DFT results

With HSE06, we obtain for trimagnesium dibismuthide (0001) (R-3c) (14.3-Å-thick slab) an E_vac − E_VBM of 5.4 eV.
With HSE12, we obtain for ordered Cd0.5Zn0.5Te (110) (Pmc21) (3.8-Å-thick slab) an E_vac − E_VBM of 6.0 eV.
With WC, we obtain for Sr2CaIn2As4 (110) (C2/m) (8.1-Å-thick slab) an E_vac − E_VBM of 4.1 eV.
With LDA, we obtain for a freestanding sheet of YFBr2 (P63/mmc) (layer number N = 1) an E_vac − E_VBM of 7.7 eV.
With HSEsol, we obtain for a Sn_Pb center in a sheet of CaPb2O2Cl2 (1/10 substitution) (remark: doubtful) an E_vac − E_VBM of 6.5 eV.
Calculations on a (100) surface slab of ordered Mg0.25Zn0.75O (thickness t ≈ 11 Å) with PBEsol yield an E_vac − E_VBM of 4.9 eV.
With PBEsol, we obtain for thortveitite-type dicobalt diphosphate (110) (15.0-Å-thick slab) (remark: doubtful: the cell isn't fully relaxed) an E_vac − E_VBM of 5.7 eV.
Calculations on Li2AcBS4 (100) (I-42m) (12.6-Å-thick slab) with r2SCAN yield an E_vac − E_VBM of 6.2 eV.
With rSCAN, we obtain for lithium orthoantimonate (110) (P2/c) (7.6-Å-thick slab) an E_vac − E_VBM of 4.9 eV.
With r²SCAN+D3(BJ), we obtain for a freestanding sheet of ordered InSe0.5S0.5 (P63mc) (4-layer) an E_vac − E_VBM of 5.8 eV.
Calculations on ordered Si0.5Sn0.5 (100) (Pmna) (4.2 Å layer with hydrogen surface passivation) with r2SCAN yield an E_vac − E_VBM of 5.1 eV.
Calculations on a (111)-oriented surface of vacancy-ordered double perovskite potassium hexachlorotitanate(IV) (Fm-3m) (22.5-Å-thick slab) with PBEsol yield an E_vac − E_VBM of 6.7 eV.
Calculations on the (100) surface of Mg3Pb4Se7 (C2/m) (8.3 Å film) with r2SCAN yield an E_vac − E_VBM of 5.3 eV.
Calculations on a sheet of ZrSe2 (P-6m2) (5 layers) with LDA yield an E_vac − E_VBM of 5.9 eV. Experiment gives ZrSe2 (P-3m1) an ionisation energy of 6.12 eV (single crystal, (001) face, photoemission).
With PBEsol+U, we obtain for La2Ni2O5 (101) (P42/m) (8.3-Å-thick slab) an E_vac − E_VBM of 4.5 eV.
With HSE06, we obtain for the (11-20) surface of PbMn2O6 (P-31m) (4.9 Å film) (remark: not the ground state) an E_vac − E_VBM of 7.8 eV.
Calculations on the (001) surface of SrLa2SnO6 (P21/c) (9.0 Å film) with N12-SX yield an E_vac − E_VBM of 5.8 eV.
With HSE06+D3(BJ), we obtain for a freestanding sheet of BaRh2F12 (P-1) (2-layer) an E_vac − E_VBM of 10.4 eV.
With HSE12, we obtain for the (11-20) surface of CsCaSbCl6 (P312) (3.5 Å film) an E_vac − E_VBM of 7.3 eV.
With HISS, we obtain for the (11-20) surface of Ac2S2Te (P-3m1) (9.7 Å film) an E_vac − E_VBM of 5.1 eV.
With LDA, we obtain for a neutral S vacancy in a sheet of Ga2TeS (32-atom cell) an E_vac − E_VBM of 5.4 eV.
Calculations on ordered Cd0.5Hg0.5S (110) (I-42d) (8.3-Å-thick slab) with LDA yield an E_vac − E_VBM of 6.0 eV.
With PBEsol, we obtain for KClF2 (11-20) (R-3m) (6.5-Å-thick slab) an E_vac − E_VBM of 6.1 eV.
With r²SCAN+D4+SOC, we obtain for the (100) surface of In3P2As (Pmn21) (6.3 Å film) an E_vac − E_VBM of 5.3 eV.
With HISS, we obtain for a (11-20) surface slab of ordered Mg0.5Hg0.5I (thickness t ≈ 8 Å (ordered-cell indices), Cl substitution at the outermost I sites) an E_vac − E_VBM of 5.4 eV.
With HSE06, we obtain for a V_P[0] center in a sheet of ZnPS3 (simulation box of 30 atoms) (remark: doubtful) an E_vac − E_VBM of 5.8 eV.
Calculations on BaAg2GeS4 (100) (I222) (10.0-Å-thick slab) with optB86b-vdW (remark: doubtful: a label or description may not fit the structure that was computed) yield an E_vac − E_VBM of 5.4 eV.
Calculations on disilicon carbide (110) (I41/amd) (4.6-Å-thick slab) with PBEsol yield an E_vac − E_VBM of 5.3 eV.
With r2SCAN, we obtain for the (100) surface of InAl4P5 (I-4) (13.1 Å film) an E_vac − E_VBM of 5.3 eV.
Calculations on V2AgO6 (110) (P-1) (9.9-Å-thick slab) with HSE06 yield an E_vac − E_VBM of 7.8 eV.
With PBEsol, we obtain for CsO4Br (001) (I41/amd) (7.4-Å-thick slab) an E_vac − E_VBM of 7.3 eV.
With PBEsol, we obtain for the (100) surface of TlNbOF4 (C2) (4.6 Å film) an E_vac − E_VBM of 7.9 eV.